phenacite-type germanium nitride, +2% equibiaxial strain in (0001), other strain components zero; DFT-PBE; average nearest-neighbor distance 1.880 Å; minimum distance from Ge to its nearest neighbors 1.879 Å; d_max from Ge to its first coordination shell 1.899 Å
zinc chloride (ZnCl2), freestanding sheet, biaxially strained in plane by -2%; r2SCAN+D3(BJ); calculated Eg 5.29 eV
Al2Ga3ScN6 (space group P3m1), external pressure of 8 GPa; DFT-PBE; (V − V0)/V0 -4.205 %
indium sulfide (In2S3), freestanding sheet; PBE+D4; calculated Eg 1.74 eV
ScSi2NbO8 (space group I-4m2); DFT-PBEsol; reciprocal of the direction-averaged inverse hole effective mass 2.485 m₀
GaCu2Ag (space group P4/mmm), (001) plane strained biaxially by +2%; DFT-PBEsol; D(E) averaged from about 0.2 eV below to about 0.2 eV above EF 0.276 states/eV per atom; average Fermi velocity 10.56 10⁵ m/s; mean in-plane normal stress in the tension-positive convention 0.801 GPa
BiNbI (space group P3m1); PBE+D3(BJ); density 8.896 g/cc; average nearest-neighbor distance 2.866 Å; lattice constant a 3.450 Å; c lattice constant 7.766 Å; average distance from the Bi site to its 3 nearest neighbors 3.045 Å
Sn7Ge (space group P-43m); DFT-PBE; density 5.389 g/cc; average nearest-neighbor distance 2.782 Å; lattice constant a 6.530 Å; average distance from the Sn site to its 4 nearest neighbors 2.842 Å
GST124 (GeSb2Te4), freestanding sheet; rev-vdW-DF2 (remark: doubtful); CBM depth below vacuum 4.93 eV
CaKCO3F (space group P-6m2), (0001) plane strained biaxially by -3.6%; DFT-PBEsol; strain energy per atom 17.87 meV atom⁻¹; mean in-plane normal stress in the tension-positive convention -5.750 GPa
NbVC2 (space group P-6m2), -3% equibiaxial strain in (0001), other strain components zero; PET-OMat-S (machine-learned potential) (remark: without LO-TO splitting); highest phonon wavenumber at q = 0 (without LO–TO splitting) 706 cm-1
β-Sn (space group I41/amd), +2% biaxial strain in the (001) plane; DFT-PBEsol; D(E) averaged from about 0.2 eV below to about 0.2 eV above EF 0.487 states/eV per atom; average Fermi velocity 12.62 10⁵ m/s; strain energy per atom 7.220 meV atom⁻¹; mean in-plane normal stress in the tension-positive convention 2.090 GPa
Mo3CrRb2O12 (space group R-3m); PBE+U; lattice constant a 7.312 Å; c lattice constant 17.47 Å
SnAu2In (space group F-43m); MACE-MPA-0 (machine-learned potential); formation energy per atom 0.02 eV per atom
WC-type MoN (space group P-6m2), +1% uniaxial strain along [1-100]; DFT (LDA); D(E) averaged from about 0.2 eV below to about 0.2 eV above EF 0.526 states/eV per atom; average Fermi velocity 6.411 10⁵ m/s; strain energy per atom 1.768 meV atom⁻¹; tension-positive uniaxial stress 5.567 GPa
wurtzite boron phosphide; RPBE (remark: without LO-TO splitting); highest phonon wavenumber at q = 0 (without LO–TO splitting) 808 cm-1; vs experimental value: BP (zinc blende, F-43m): highest zone-centre phonon = 794 cm⁻¹ (300 K, Raman scattering)
Mo4Ti (space group Fmmm); DFT (LDA); D(E) averaged from about 0.2 eV below to about 0.2 eV above EF 0.824 states/eV per atom
GaAlIn2Sb3As (space group Cm); r2SCAN+D3(BJ)-ATM; reciprocal of the direction-averaged inverse hole effective mass 0.089 m₀
CSiO4 (space group P21); DFT-PBEsol; formation energy per atom -1.88 eV per atom
TiSnSr2O6 (space group I4/m); DFT-PBE; cell volume per atom 13.2 Å³/atom
La2CH2 (space group I-4m2); DFT-PBEsol; density 3.857 g/cc; average nearest-neighbor distance 2.389 Å; lattice constant a 4.191 Å; c lattice constant 14.31 Å; average distance from the La site to its 5 nearest neighbors 2.409 Å
titanium (Ti) (space group Fm-3m); DFT-PBE; bulk modulus 108 GPa; vs experimental value: Ti (phase not stated): bulk modulus = 109 GPa (120 K)
SnPbAs2 (space group R3m); r2SCAN+D3(BJ) (remark: doubtful); conduction-band effective mass 0.38 m₀
NiNaTlF4 (space group I4mm); DFT-PBEsol; cell volume per atom 14.5 Å³/atom
In2GaPSb2 (space group Imm2), +3.6% shear strain between [100] and [001]; DFT-PBE; lowest zone-center optical phonon frequency (negative if imaginary) 39.38 cm-1
Al2Ga4P5As (space group Cm), (001) plane strained biaxially by +2%; DFT-PBEsol; cell volume per atom 21.1 Å³/atom
CdPb5S4Se2 (space group C2/m); SevenNet-l3i5 (machine-learned potential); lowest zone-center optical phonon frequency (negative if imaginary) -25.90 cm-1
TiCoPr2O6 (space group Fm-3m); PET-OMat-S (machine-learned potential); bulk modulus 161 GPa
wurtzite BeTe (space group P63mc), +1.5% biaxial strain in the (0001) plane; vdW-DF-cx; calculated minimum direct band gap 3.171 eV; vs experimental value: unstrained BeTe (F-43m): smallest direct gap = 4.1 eV (298 K)
Ga5P3As2 (space group R3m), (0001) plane strained biaxially by -1.5%; DFT-PBE; lattice constant a 3.901 Å; c lattice constant 48.82 Å; density 4.579 g/cc; average nearest-neighbor distance 2.396 Å; minimum distance from Ga to its nearest neighbors 2.380 Å; d_max from Ga to its first coordination shell 2.480 Å
Se (space group P3121), +0.75% biaxial strain in the (0001) plane; PBE+D3(BJ); lattice constant a 4.074 Å; c lattice constant 5.111 Å; density 5.355 g/cc; average nearest-neighbor distance 2.441 Å; minimum distance from Se to its nearest neighbors 2.441 Å; d_max from Se to its first coordination shell 2.441 Å; vs experimental value: unstrained Se (P3121): a = 4.35, c = 4.95 Å (286 K); unstrained Se (hexagonal-rhombohedral (grey, metallic), P3121): density = 4.82 g/cm³
titanium monosilicide (TiSi) (space group Cmmm), +4.5% equibiaxial strain in (010), other strain components zero; DFT-PBEsol; average nearest-neighbor distance 2.743 Å; minimum distance from Ti to its nearest neighbors 2.743 Å; d_max from Ti to its first coordination shell 2.853 Å